First-principles data

WPt2Co in Cmcm, at 2 GPa by HSE06 => calculated E_gap 0.00 eV
cubic Mo5Cr3 in Im-3m by r²SCAN => average DOS within approximately ±0.2 eV of the Fermi level 0.568 states/eV per atom, G_VRH 123.7 GPa, Hill-averaged Young's modulus 322.1 GPa, single-crystal elastic constant C11 495.0 GPa, single-crystal elastic constant C12 159.8 GPa, single-crystal elastic constant C44 100.7 GPa
rhombohedral Mn4Pt3 in R3, external pressure of 5 GPa by HSE06 (remark: not the ground state) => average DOS within approximately ±0.2 eV of the Fermi level 0.409 states/eV per atom, spin polarisation in the vicinity of the Fermi level -28.47 %, maximum site-projected spin moment 4.332 μB
monoclinic C6H3Cl3 in C2/c by r2SCAN+D3(BJ) => directional harmonic mean hole mass ⟨1/mh*⟩⁻¹ 1.952 mₑ
trigonal PoPBr in P3m1 by r2SCAN+rVV10 => me* 0.18 mₑ
cubic ZnFe4Ta in F-43m by r²SCAN => unit cell dimension a 6.734 angstrom, volumetric mass density 10.22 g/cm³, average nearest-neighbour interatomic distance 2.510 angstrom
Fe5PtPd3Ni in P4mm by EAM (force field) => bulk elastic modulus 174 GPa
Bi2O2Se in I4/mmm by LDA => directional harmonic mean hole mass ⟨1/mh*⟩⁻¹ 0.432 mₑ; vs lab value: hole mass = 2.41 m_e (single crystal, longitudinal, ARPES)